Computed values

Task: estimate the PBEsol result for wurtzite ZnTe (P63mc) (+1.12% shear strain between [0001] and [1-100]).
Answer: softest optical mode frequency at q = 0 (negative if unstable) 42.26 cm-1, average lattice thermal conductivity at 300 K 17.32 W/(m·K), κ_lat ⊥ c at 300 K 17.29 W/(m·K), κ_L,c(300 K) 17.40 W/(m·K) and mean κ_lat of the monoisotopic crystal at T = 300 K 17.95 W/(m·K)
Measurements on unstrained ZnTe (F-43m) find a thermal conductivity of 0.18 W/(cm K), or 18 W/(m K) (300 K, lattice part) and a thermal conductivity of 18 W/(m K) (300 K).

Q: What does PET-OMAD-S (machine-learned potential) give for PdCdF6 (R-3)?
A: The softest optical mode frequency at q = 0 (negative if unstable) is 113.5 cm-1, the average lattice thermal conductivity at 300 K is 2.747 W/(m·K), the κ_lat ⊥ c at 300 K is 2.360 W/(m·K), the κ_L,c(300 K) is 3.520 W/(m·K) and the mean κ_lat of the monoisotopic crystal at T = 300 K is 2.752 W/(m·K).

Q: What does PET-MAD-S 1.6 (machine-learned potential) give for In5PtZr (P4/mmm, tetragonal)?
A: The softest optical mode frequency at q = 0 (negative if unstable) is 68.30 cm-1.

Task: estimate the PBEsol result for Ta2HfN (P4/nmm, tetragonal) (at a pressure of 2 GPa).
Answer: softest optical mode frequency at q = 0 (negative if unstable) 72.07 cm-1